Computed values

## Ba3CrO5 in I4/mcm
DFT-r2SCAN results
largest site-resolved magnetic moment: 1.46 μ_B
J_s: 0.00 T
energy by which FM order is favored over the best competing order: -2 meV per magnetic atom

## spinel cobalt rhodium oxide, double counting: following, kelvin: 600
PBEsol+DMFT at 600 K, paramagnetic results
calculated energy gap of the paramagnetic state from dynamical mean-field theory: 2.0 eV
largest PM-state long-lived site magnetic moment along one axis calculated with DMFT: 2.9 μ_B
largest DMFT instantaneous on-site magnetic moment (z component): 2.89 μ_B

## HfPdZr in No. 69
DFT-PBE results
incompressibility: 128 GPa

## Ba3Ag in P63/mmc
DFT-r2SCAN results
density: 3.83 g/cc
cohesion energy: 2.31 eV/atom
density of states at the Fermi level: 1.23 per eV per atom

## Ta2W3Os4 in I4/mmm
DFT-r2SCAN results
ΔE_f: 0.1 eV/atom

## LuVO3 in Fddd
r2SCAN+U results
net spin moment: 0.0 μB per atom

## Cu2F5K in No. 15
DFT-r2SCAN results
cell volume per atom: 14 A^3/atom

## TiTaBe2B2 in P63/mmc
DFT-r2SCAN results
calculated bandgap energy: 0.0 eV

## BF2H in No. 152
optB86b-vdW results
net spin moment: 0.0 μB per atom

## Al6BaCo2Si3 in No. 191
DFT-r2SCAN results
net spin moment: 0.0 μB per atom

## lithium nickelate (LiNiO2) in No. 59
r2SCAN+U results
calculated bandgap energy: 0.8 eV
measured: LiNiO2 (R-3m): band gap 0.4 eV (powder)

## tin hypothiodiphosphate (Sn2P2S6) in No. 2
r2SCAN+rVV10 results
ΔE_f: -0.4 eV/atom

## ErBi2O4Cl in P4/mmm
DFT-PBE results
ΔE_f: -2.0 eV/atom

## BeF6Si in No. 44
DFT-r2SCAN results
density: 2.77 g/cc
energy relative to competing phases: 94 meV/atom
cohesion energy: 5.05 eV/atom

## CrLiMo2O8 in No. 12
r2SCAN+U results
largest site-resolved magnetic moment: 2.39 μ_B
J_s: 0.00 T
energy by which FM order is favored over the best competing order: -1 meV per magnetic atom
measured: CrLiMo2O8 (P-1): ordered moment 2.3 μB (for Cr, low-temperature neutron diffraction)

## Li3O6Ti2V in No. 12
DFT-r2SCAN results
ΔE_f: -2.8 eV/atom

## Na2O6RuSb in No. 148
DFT-r2SCAN results
ΔE_f: -1.6 eV/atom

## CsDyMg2S4 in No. 166
DFT-HSE06 results
remark: 4f levels left out
calculated bandgap energy: 2.7 eV

## CsLiSO3·2H2O in No. 8
DFT-HSE06 results
calculated bandgap energy: 5.9 eV

## AlHgSc2 in No. 225
DFT-r2SCAN results
largest site-resolved magnetic moment: 0.07 μ_B
J_s: 0.03 T
magnitude of the spin polarisation of the Fermi-level density of states: 16 %
energy by which FM order is favored over the best competing order: 0.0 meV per magnetic atom

## AuGa in No. 62
DFT-r2SCAN results
incompressibility: 100 GPa

## Ba3Pb4Te7 in R3
r2SCAN+rVV10 results
cell volume per atom: 38 A^3/atom

## Cl6CrCs2Na in No. 225
r2SCAN+U results
ΔE_f: -2.0 eV/atom

## ZrI3 in Pnnm
DFT-HSE06 results
calculated direct band gap: 1.13 eV

## Br5I2La2Th in No. 139
r2SCAN+U results
incompressibility: 42 GPa

## actinium oxychloride (AcOCl) in No. 129
DFT-r2SCAN results
net spin moment: 0.0 μB per atom

## BiIBr3 in F222
DFT-r2SCAN results
net spin moment: 0.0 μB per atom

## lithium indium sulfide (LiInS2) in No. 6
DFT-r2SCAN results
clamped-ion permittivity ε_∞ computed with the r2SCAN functional: 4.69

## Mg2CrH8 in I-42m
DFT-r2SCAN results
cell volume per atom: 8 A^3/atom

## vanadium trioxide (V2O3) in No. 11
r2SCAN+U results
net spin moment: 0.0 μB per atom

## AlFeK2O4 in No. 7
r2SCAN+U results
largest site-resolved magnetic moment: 3.79 μ_B
J_s: 0.00 T
energy by which FM order is favored over the best competing order: -4.9 meV per magnetic atom

## CsF6Fe2 in No. 74
DFT-HSE06 results
largest site-resolved magnetic moment: 4.10 μ_B
J_s: 0.00 T
energy by which FM order is favored over the best competing order: -38 meV per magnetic atom